Simulation summary

ordered Cd₀.₅Zn₀.₅Sb (space group Pca2₁) by HSE06 -> computed energy gap 0.44 eV
GeSeS (space group Pmm2) by r2SCAN+rVV10 -> computed energy gap 0.27 eV
SnZr₃O₈ (space group P1) by HSE06 -> computed energy gap 5.17 eV
ZrAuTl (space group F-43m) by G0W0 with spin-orbit coupling -> computed energy gap 0.37 eV
TiMgScB₆ (space group P6/mmm) by r2SCAN -> computed energy gap 0.00 eV
GaInO₃ (space group R3̄) by HSE06 -> computed energy gap 3.42 eV; vs experiment: GaInO3 (β-Ga2O3 type, C2/m): band gap = 3.3 eV (approximate)
Sr₄GeSiB₄O₁₄ (space group P1) by r2SCAN -> computed energy gap 5.32 eV
ZnTmNaS₃ (space group R3m) by r2SCAN+rVV10 (remark: 4f levels left out) -> computed energy gap 2.56 eV
Al₉Mg₅YC₁₀ (space group P1) by r2SCANh -> computed energy gap 2.39 eV
Be₉Hg₂Te₉ (space group P3m1) by HSE06 -> computed energy gap 1.38 eV
LiLu₂O₅B (space group Pbam) by HSE06 -> computed energy gap 5.54 eV
MgZnO2 (space group R-3m) by HSE06 -> computed energy gap 4.47 eV; vs experiment: MgZnO2 (alloy, P63mc): band gap = 4.5 eV (film)